Simulation summary

compound & space group & case & method & remark & mean atomic volume [Å^3/atom] & experiment \\
\hline
Pb2IrBiO6 & R-3, no. 148 & - & PBEsol & - & 14.3 & - \\
CoNi3Ge2 & P3m1, no. 156 & - & PBEsol & - & 11.4 & - \\
PbCd6S7 & R3m, no. 160 & - & HSE06 & - & 26.8 & - \\
Mn5Ge & R32, no. 155 & - & r2SCAN & not the ground state; doubtful & 14.6 & - \\
IrB2 & Pmmn, no. 59 & - & PBEsol & - & 9.4 & - \\
InScPt2Ga2 & P-3m1, no. 164 & P = 2.5 GPa & MACE-MPA-0 (machine-learned potential) & - & 17.2 & - \\
CoBiO3 & Pm-3m, no. 221 & - & SCAN+rVV10 & - & 10.6 & - \\
Nb4GaS8 & F-43m & at 4 GPa & GFN1-xTB (tight binding) & - & 16.8 & Nb4GaS8 (F-43m) at ambient pressure: volume 19.14 Å³/atom (293 K, diffraction) \\
In6PAs5 & C222, no. 21 & - & PET-MAD-S 1.6 (machine-learned potential) & - & 27.9 & - \\
Pd2Au3AgIn3 & P-62m & - & r2SCAN & - & 18.2 & - \\
CdHgSSe & Ima2 & +3% biaxial strain in the (001) plane & r2SCAN & - & 27.8 & - \\
C5FeO5 & C2/c, no. 15 & P = 2 GPa & HSE06+D3 & - & 13.8 & C5FeO5 (C2/c) at ambient pressure: volume 16.01 Å³/atom (diffraction) \\
Ni5GaAs & P4/mmm, no. 123 & - & SevenNet-0 (machine-learned potential) & - & 12.3 & - \\
TaTiPtAl3 & P-6m2, no. 187 & - & PET-MAD-S 1.6 (machine-learned potential) & - & 15.5 & - \\
Nb2Pt7 & C2/m, no. 12 & - & PBEsol & doubtful: it relaxed to a cell whose proportions differ from the given one's by over 8% & 15.9 & - \\
In5SbS4Te5 & P3m1, no. 156 & - & rev-vdW-DF2 & - & 27.4 & - \\
UIr2Ge2 & I4/mmm, no. 139 & +3% equibiaxial strain in (001) & HSE06 & not the ground state & 18.3 & - \\
Cd2SnGeP4 & Aem2, no. 39 & - & PET-OMat-S+D3(BJ) (machine-learned potential) & - & 23.8 & - \\
TiNbNi2Cd2 & P-3m1, no. 164 & - & r2SCAN & - & 15.4 & - \\
Bi2RuFeO6 & P4/mmm, no. 123 & - & CHGNet 0.3.0 (machine-learned potential) & - & 12.6 & - \\
B8P6SbAs & Amm2, no. 38 & - & PBEsol & - & 12.5 & - \\
CuAu-type InGaP2 & - & -2.4% equibiaxial strain in (001) & GFN1-xTB (tight binding) & - & 23.5 & - \\
RhNiCu3Al5 & P4mm & - & MACE-MPA-0 (machine-learned potential) & - & 12.9 & - \\
Cu2NiSn & R3m, no. 160 & P = 2.5 GPa & CHGNet 0.3.0 (machine-learned potential) & - & 13.7 & Cu2NiSn (Fm-3m) at ambient pressure: volume 13.26 Å³/atom (diffraction) \\